Calculated properties

| formula | symmetry | system | theory | remark | result | observed |
|---|---|---|---|---|---|---|
| Sc2MnC2 | C2/m | - | DFT-PBEsol | - | calculated band gap 0.00 eV | - |
| Sr2MgH6 | P-3m1 | - | mBEEF | doubtful | mh* (harmonic average over directions) 0.971 m0 | - |
| Ca2Cu2BiSb | P-4m2 | - | DFT (r2SCAN) | - | ΔEf -0.64 eV atom⁻¹ | - |
| In2Ga3Al2Sb7 | R3m | - | hybrid DFT (HSE06) | - | calculated smallest direct gap 0.543 eV | - |
| Fe4Co3Mn | I4/mmm | - | BEEF-vdW | - | magnetic moment per atom 2.19 μ_B/atom | - |
| W2Si | P-31m | (0001) in-plane biaxial strain of +1% | DFT-PBEsol | - | mean atomic volume 17.5 Å³/atom | - |
| O1-nickel dioxide | P-3m1 | initial space group C2/m | hybrid DFT (HSE06) | - | calculated band gap 2.30 eV | - |
| Au7Pt | I4/mmm | - | DFT (r2SCAN) | - | mean atomic volume 17.2 Å³/atom | - |
| C10H14O4Pt | P-1 | (001) in-plane biaxial strain of -1.6% | HSE06+D3 | - | calculated band gap 3.55 eV | - |
| MnRhNiAl | Pmmm | in the MnRhNiGa lattice | DFT-PBEsol | - | magnetic moment per atom 1.09 μ_B/atom | - |
| BaSrNi2Sn2 | Cm | (001) in-plane biaxial strain of +1.5% | PET-MAD-S 1.6 (machine-learned potential) | - | E(ε) − E(0) 2.741 meV per atom; average in-plane normal stress (+ tensile, − compressive) 1.109 GPa | - |
| PdPtNi2Si4 | P1 | - | DFT-PBEsol | - | N(E) within ~0.4 eV of EF 0.305 states/eV per atom | - |
| NaAu3ZrTe4 | P-42m | (100) in-plane biaxial strain of -2.4% | r²SCAN+SOC | doubtful | mh* (harmonic average over directions) 0.998 m0 | - |
| VW2Si6 | Immm | external pressure of 8 GPa | DFT (LDA) | - | N(E) within ~0.2 eV of EF 0.295 states/eV per atom | - |
| PtAl4Sn | P4/mmm | - | BEEF-vdW | - | frequency of the lowest Γ-point optical mode (negative values denote imaginary frequencies) 71.75 cm^-1 | - |
| Li2Ba2SbBi | P-6m2 | - | mBJ | - | me* 0.41 m0 | - |
| Ca3Fe2O5Br2 | I4/mmm | (001) in-plane biaxial strain of -4.5% | rev-vdW-DF2 | - | mean atomic volume 14.7 Å³/atom | - |
| CaAl2ZrO6 | P4/mmm | - | DFT-PBEsol | - | me* 0.60 m0 | - |
| ZrCuAl | Imma | -1.5% axial strain in the [010] direction | PET-OMAD-S (machine-learned potential) | - | E(ε) − E(0) 2.040 meV per atom; σ (uniaxial, tension positive) -2.744 GPa | - |
| C15 ZrCr2 | Fd-3m | +1.5% biaxial strain in the (111) plane | DFT-PBEsol | - | mean atomic volume 14.8 Å³/atom | unstrained ZrCr2 (Fd-3m): volume 15.65 Å³/atom (diffraction) |
| RuPt6Ag3 | P3m1 | - | hybrid DFT (HSE06) | - | N(E) within ~0.2 eV of EF 0.658 states/eV per atom | - |
| MnPt9Au2 | P4/mmm | +0.75% biaxial strain in the (100) plane | DFT (r2SCAN) | - | N(E) within ~0.4 eV of EF 0.816 states/eV per atom; spin polarization near EF 2.24 %; maximum atom-resolved spin moment 4.128 μ_B | - |
| BaRu3Cu2 | P6/mmm | - | MACE-MPA-0 (machine-learned potential) | - | mean atomic volume 18.0 Å³/atom | - |
| Ta6WMo5 | Immm | - | MACE-MPA-0 (machine-learned potential) | - | incompressibility 275 GPa | - |
| TaNb3B4 | Pm-3m | -1.6% uniaxial strain along [110] | hybrid DFT (HSE06) | - | calculated band gap 0.00 eV | - |
| Sr2CoPO6 | Fm-3m | - | DFT (r2SCAN) | - | ΔEf -2.41 eV atom⁻¹ | - |
| Mo2InGaO8 | Imm2 | - | DFT (r2SCAN) | - | lattice constant a 6.570 Å; b lattice parameter 6.630 Å; length of lattice vector c 6.255 Å; volumetric mass density 6.150 g/cc; average nearest-neighbor distance 1.961 Å; min. Mo–1NN distance 1.878 Å | - |
| Ti3ZrIn2C2 | P-3m1 | - | PET-OMAD-S (machine-learned potential) | - | shear modulus (VRH average) 83.08 GPa; polycrystalline Young's modulus (Hill) 203.1 GPa; stiffness matrix element C11 244.0 GPa; stiffness matrix element C12 68.20 GPa; stiffness matrix element C13 60.87 GPa; stiffness matrix element C33 228.9 GPa | - |
| TaWMo2C4 | P3m1 | (0001) in-plane biaxial strain of -1% | revTPSS | - | N(E) within ~0.2 eV of EF 0.344 states/eV per atom | - |
| CuCd2ScTe4 | I-42m | - | PET-MAD-S 1.6 (machine-learned potential) | - | ΔEf -0.68 eV atom⁻¹ | - |
| PuNi3 | Pm-3m | - | hybrid DFT (HSE06) | doubtful | N(E) within ~0.2 eV of EF 1.152 states/eV per atom; spin polarization near EF 89.85 %; maximum atom-resolved spin moment 4.480 μ_B | - |
| CoNi5Cu4 | P4/mmm | -0.8% axial strain in the [100] direction | EAM (force field) | - | mean atomic volume 11.2 Å³/atom | - |